DFT results

Calculations on GaO3Sb (space group Pnma) with HSE06+D3 yield a calculated E_gap of 2.79 eV.

With DFT-r2SCAN, we obtain for Al8CuGa7Ni16 (space group Cmm2) a calculated E_gap of 0.00 eV.

Calculations on AsCsSe2 (space group P21/c) with DFT-HSE06 yield a calculated E_gap of 1.57 eV.

Calculations on BrScSe (space group Pmmn) with DD-r2SCANH with spin-orbit coupling yield a calculated E_gap of 2.74 eV.

With DFT-r2SCAN, we obtain for Bi2Sc6N3S2 (space group P-3m1) a calculated E_gap of 0.00 eV.

With DD-RSH-CAM with spin-orbit coupling, we obtain for Cd2I3 (space group P-3m1) a calculated E_gap of 3.18 eV.

Calculations on C54 TiGe2 (space group Fddd) with DFT-r2SCAN yield a calculated E_gap of 0.00 eV. In the lab, it shows a band gap of 0 eV (metallic, no gap).

Calculations on BaP10 (space group Cmc21) with DFT-HSE06 yield a calculated E_gap of 1.94 eV.

With DFT-HSE06, we obtain for BaZnOS (space group Cmcm) a calculated E_gap of 3.41 eV. When BaZnOS (Cmcm) is measured, the band gap is 3.9 eV (powder, diffuse reflectance).

With DFT-HSE06, we obtain for Au2Cl6Te (space group C2/m) a calculated E_gap of 2.61 eV.

Calculations on AgAl2F7 (space group Imma) with DFT-HSE06 yield a calculated E_gap of 4.95 eV.

Calculations on Pt2FeGa (space group P21) with DFT-r2SCAN yield a calculated E_gap of 0.00 eV.